DFT (PBE) run on InN, (11-20) film, about 7 Å thick, with Sc for the outermost In finished: calculated lowest direct band-gap energy E_dir = 1.341 eV
PET-OMat-S (machine-learned potential) run on rhombohedral SiO2 (R32, rhombohedral), Al_Si, 1 in 9 finished: ΔE_sub = 2.03 eV
PBE+D3 run on β-GaSe (P6_3/mmc, hexagonal), sheet, 1 layer finished: calculated bandgap energy = 2.02 eV [expt.: GaSe (P63/mmc): band gap = 3.5 eV (film, doped, 1 layer, 77 K, scanning tunnelling spectroscopy)]
optB88-vdW run on CoNiCu (Imm2), (100) surface, 4.9 Å film (remark: doubtful: it includes the strain energy of another functional's geometry) finished: specific surface energy = 2.62 J m-2
PBE+U run on NiWO4 (P2/c) finished: largest single-site spin moment (m_max) = 1.691 μB [expt.: ordered moment = 2.25 μB (single crystal, for Ni, single-crystal neutron diffraction)]
HSE06@PBE run on orthorhombic Si2N2O (Cmc2_1, orthorhombic), As_O, 1 in 6 finished: calculated maximum gap around the Fermi energy = 2.880 eV, calculated energy gap between occupied and unoccupied states = 1.897 eV, net spin magnetic moment per cell = 1 μB, largest single-site spin moment (m_max) = 0.304 μB
r2SCAN meta-GGA run on D022 VAl3 (100) surface (I4/mmm, tetragonal), 9.4 Å film finished: vacuum work function = 4.41 eV
MACE-MPA-0 (machine-learned potential) run on orthorhombic RuTaO4 (Cmmm, orthorhombic) finished: mean atomic volume = 11.6 Å3/atom
DFT (PBEsol) run on orthorhombic RbAuSe (Cmcm, orthorhombic), Rb_Au⁰, under +1.5% of biaxial strain in the (001) plane, 24-atom cell finished: mean outward NN displacement Δr around the defect = 0.636 angstrom, max. displacement of host atoms = 0.636 angstrom
PBE+D3(BJ) run on beta-InSe, sheet, 1 layer finished: ionisation energy = 6.00 eV
DFT (PBEsol) run on monoclinic ordered In0.4Ga0.2Al0.4As (Cm, monoclinic), V_As⁰ (next to 3 Ga and 1 In), 30-atom cell (remark: doubtful) finished: net spin magnetic moment per cell = 0.004 μB, largest single-site spin moment (m_max) = 0.000 μB
GLLB-SC run on monoclinic ordered MoS0.75Se1.25 (Pm, monoclinic) finished: electron effective mass = 0.61 m0
DFT (PBEsol) run on monoclinic Fe2TeSO8F2 (C2, monoclinic) (remark: not the ground state) finished: speed of sound (longitudinal, polycrystalline) = 4.617 km/s, shear sound speed (polycrystalline) = 2.812 km/s, Debye temperature ΘD from the average sound velocity = 394.2 K
DFT (PBEsol) run on monoclinic LaYO3 (010) surface (P2_1/m, monoclinic), 3.8 Å film finished: mean distance to the closest neighbouring atom = 2.174 angstrom, vertical distance between the film's topmost and bottommost nuclei = 2.412 angstrom, minimum atomic pair distance r_min = 2.104 angstrom
DFT (PBE) run on wurtzite BP (P63mc), Te substituting for P, 1 in 18 finished: length of lattice vector a = 3.235 angstrom, c-axis length = 5.325 angstrom, mean distance between the dopant and its 4 nearest neighbours = 2.200 angstrom, relative change in mean atomic volume = 2.547 %
HSE06@PBE run on monoclinic LiGaCl4 (C2/m, monoclinic) finished: calculated lowest direct band-gap energy E_dir = 4.562 eV